When the (001) surface of YTaO4 [P21] (16.1 Å film) is calculated with r2SCAN meta-GGA (remark: doubtful: it includes the strain energy of another functional's geometry), the surface energy is 1.94 J/m².
We ran PBE+D3(BJ) on an ultrathin sheet of niobium diselenide (NbSe₂) [#194] (4 layers) and found that its work function is 5.59 eV. As measured, NbSe2 (P63/mmc) has a work function of 5.9 eV.
When an ultrathin sheet of Ge₂SSe [#26] (4 layers) is calculated with rev-vdW-DF2, the theoretical band gap is 0.78 eV. Measurements on bulk Ge2SSe (alloy, Pnma) find a band gap of 1.38 eV (polarised absorption and photoreflectance).
We ran DFT (PBEsol) on barium disilicide (BaSi₂) [#191] and found that its formation energy is -0.40 eV per atom. As measured, BaSi2 (Pnma) has a formation enthalpy of -36.6 kcal/mol, or -0.529 eV/atom (298 K).
When MoAlB MAB phase(001) surface (7.7 Å film) is calculated with DFT (PBEsol), the surface energy is 3.07 J/m².
When ZrSiGeO₆ [#3] is calculated with HSE03, the theoretical band gap is 6.01 eV.
We ran r2SCAN meta-GGA on TiNbRu₂(110) surface [#123] (6.5 Å film) (remark: doubtful) and found that its density of states within about 0.2 eV of the Fermi level is 0.693 states/eV per atom.
When BiInSb₂Te₆ [#8] is calculated with PBE+D3(BJ), the mean spacing of the layers is 9.918 Å.
We ran MACE-MPA-0 (machine-learned potential) on TiGeSi [Imm2] (remark: doubtful: it relaxed to a cell whose proportions differ from the given one's by over 8%) and found that its volume is 15.3 Å³ per atom.
We ran DFT (PBEsol) on Ga₂AlAs₃(010) surface [#8] (18.1 Å film) and found that its mean distance to the nearest neighbour is 2.453 Å, its distance between the film's outermost nuclei is 16.59 Å and its shortest distance between two atoms is 2.428 Å.
We ran DFT (PBE) on the (11-20) surface of CdGePAs [R3m] (8.2 Å film) and found that its ionization potential is 5.06 eV.
We ran DFT-LDA on the (001) surface of Li2TiF6 [P42/mnm] (17.8 Å film) and found that its theoretical smallest direct gap is 4.641 eV.